[HSE] Al₄As₃N in Amm2, no. 38, (010)-plane biaxial strain: +2%: volume per atom = 19.7 Å3/atom
[HSE] Si₇Sn in Cm, no. 8, (001)-plane biaxial strain: -0.8%: volume per atom = 21.4 Å3/atom
[MS2] LiPd₂Sn in Fm3̄m, no. 225: volume per atom = 15.3 Å3/atom [measured: volume = 15.36 Å³/atom (diffraction)]
[r2SCAN+D3(BJ)] Si2TeS3 in Cm: volume per atom = 27.8 Å3/atom